Benchmark for Rb2K4Co2O5 (P42/mnm)

Lattice constant c
- calculated, PBE+U: 11.88 Å
- lab: 11.722 Å (single crystal, X-ray diffraction)

Lattice constant a
- calculated, PBE+U: 6.777 Å
- lab: 6.742 Å